Computed values

| formula | symmetry | functional | result |
|---|---|---|---|
| Li₂SrO₂ | P-3m1 | HSE | calculated band-gap energy 5.79 eV |
| Ga₂SbO₅ | Cmcm | r2SCAN+rVV10 | magnetic moment per atom 0.00 μ_B/atom |
| KTaN₂ | R-3m | r2SCAN+rVV10 | atomic volume 13.5 Å^3/atom |
| Te₂Se | P-3m1 | r²SCAN | ρ 6.42 g cm⁻³; signed distance to the hull of all other phases (positive above) 110 meV per atom; atomization energy per atom 2.26 eV/atom; density of states at the Fermi level 0.34 per eV per atom |
| Sr₃MgHfSi₃O₁₂ | Ia-3 | r²SCAN | formation energy per atom -3.29 eV/atom |
| ScTa₂C₃ | C2/m | r²SCAN | G-modulus 216 GPa; Young's modulus 514 GPa |
| Ca₃Ga₂Sn₃O₁₂ | I4₁/acd | r²SCAN | magnetic moment per atom 0.00 μ_B/atom |
| Sr9Lu3ScGa2O18 | P-3c1 | an estimate of Ce³⁺'s light (PBEsol ΔSCF and a learned potential's force constants) | estimated Ce³⁺ Stokes shift 0.19 eV; estimated spectral width of each of the two luminescence bands of trivalent cerium at 300 K 188 meV |